Calculated properties

Be3CdSeTe3 [Amm2]
functional: HSE06
calculated band gap: 2.66 eV

Sr4SbCl5 [Immm], on the lattice of Ba4SbCl5
functional: GW (G0W0@r²SCAN)
calculated band gap: 3.10 eV

cubic V3Si
functional: HISS
remark: without LO-TO splitting
highest zone-center phonon frequency: 366 cm-1

RhCsSe2 [P-3m1]
functional: r2SCAN
hole mass (harmonic mean over directions): 1.236 m_e

NaAlSnTeSe3 [P1]
functional: PBEsol
bulk modulus: 18 GPa

Pt5Re [Cmmm]
functional: SOGGA
density of states within about 0.2 eV of the Fermi level: 1.043 states/eV per atom

Al4NPAs2 [I-4]
functional: TPSS
calculated band gap: 0.95 eV

ZrS [P4/nmm], +2% biaxial strain in the (001) plane, other dimensions held
functional: HSE06
energy relative to the unstrained cell: 14.41 meV/atom
mean in-plane stress, positive in tension: 5.678 GPa

MgAg2GeSe2Te2 [C2]
functional: HSE06
calculated band gap: 1.00 eV

ZnBa2H6 [P-3m1]
functional: PBEsol+D3(BJ)
static dielectric constant: 14.7

NbYO4 [P2/c]
functional: CHGNet 0.3.0 (machine-learned potential)
volume: 12.7 Å³/atom
measured: NbYO4 (C2/c): volume = 12.22 Å³/atom (diffraction)

GaAlPAs [R3m], -1% uniaxial strain along [0001]
functional: GFN1-xTB (tight binding)
volume: 22.1 Å³/atom

Bi2Au3KRb2 [R-3m]
functional: HSE06
elastic constant C13: 11.24 GPa
elastic constant C33: 37.40 GPa
elastic constant C44: 6.71 GPa
Poisson's ratio (Hill average): 0.348
longitudinal speed of sound in a polycrystal: 1.790 km/s
transverse speed of sound in a polycrystal: 0.864 km/s

NaGaO2 [I-42d]
functional: AK13
calculated band gap: 4.91 eV

LiGeP [R3m]
functional: PBEsol
remark: without LO-TO splitting
highest zone-center phonon frequency: 367 cm-1

VIrO4 [Cmmm]
functional: PBEsol
remark: without LO-TO splitting
highest zone-center phonon frequency: 711 cm-1

Pt2Ti2GeSi [R3m]
functional: PBEsol
volume: 16.9 Å³/atom

HgZn3Mg2O6 [C2]
functional: MACE-MPA-0 (machine-learned potential)
volume: 10.9 Å³/atom

ordered Mg0.5Zn0.5O [R3m], +1.2% (10-10) biaxial strain
functional: evGW0@r²SCAN
calculated smallest direct gap: 3.952 eV
measured: Mg0.5Zn0.5O (alloy, P63mc): band gap = 4.5 eV (film)

ordered WSe1.25Te0.75 [P3m1], +3% [1-100] uniaxial strain, lateral dimensions fixed
functional: r²SCAN0
calculated band gap: 1.44 eV

In2Te [R-3m], external pressure of 2 GPa
functional: PBEsol
volume: 28.0 Å³/atom

chalcostibite CuSbS2 [Pnma], +1.2% uniaxial strain along [100]
functional: r2SCAN
lowest optical phonon at the zone centre (negative if imaginary): 34.74 cm⁻¹

AlFeO4 [P2_1/c], using the RuAlO4 cell parameters
functional: PBEsol+DMFT
largest lasting moment of a d shell in the paramagnet: 2.919 μB
largest instantaneous moment of a d shell: 3.176 μB

CdGeO3 ilmenite [R-3]
functional: r2SCAN
density: 6.834 g/cm³
mean distance to the nearest neighbour: 1.948 Å
lattice constant a: 5.111 Å
lattice constant c: 15.02 Å
mean distance from the Cd site to its 3 nearest neighbours: 2.195 Å
measured: a = 5.099, c = 14.932 Å (structure refinement); CdGeO3 (diopside type, C2/c): density = 5.7 g/cm³ (direct density measurement)